Calculated properties

BLYP run on Ca3ZrSi2O9 (space group P21/c) finished: low-frequency dielectric constant = 13; vs measured: static permittivity = 10.6 (cuspidine, ceramic, microwave frequency)
r²SCANh run on rhombohedral Na₂Mg(CO₃)₂ (space group R-3) finished: modulus of elasticity in shear (isotropic) = 42.2 GPa, polycrystalline elastic modulus E = 107 GPa, isotropic Poisson's ratio = 0.269, C11 = 189 GPa, C12 = 49.4 GPa, C13 = 34.4 GPa
r²SCAN run on monoclinic BaNd₂Ti₃O₁₀ (space group P2₁/m) (remark: it relaxed far from the starting structure) finished: low-frequency dielectric constant = 96; vs measured: BaNd2Ti3O10 (phase not stated): static permittivity = 60 (ceramic, at 4.2 GHz)
optB86b-vdW run on α-quartz GeO₂ finished: V/N = 13 Å³/atom; vs measured: volume = 13.53 Å³/atom (diffraction)
HSE run on scheelite-type PbWO₄ (remark: of the electrons alone, at long wavelengths) finished: refractive index = 2.06, n_max − n_min = 0.0518; vs measured: refractive index = 2.269 (stolzite, at 589 nm), size of the birefringence = 0.08 (stolzite, at 589 nm)
PBEsol, harmonic, on the crystal relaxed again in that run on delafossite CuInO2 (space group R-3m) finished: highest zone-center phonon frequency with LO-TO splitting = 698 cm^-1
revPBE run on Ca4LaO(BO3)3 (space group Cm) finished: formation energy per atom = -2.8 eV/atom
MS2 run on FeB-type LaSi (space group Pnma) finished: V/N = 25 Å³/atom; vs measured: volume = 25.16 Å³/atom (diffraction)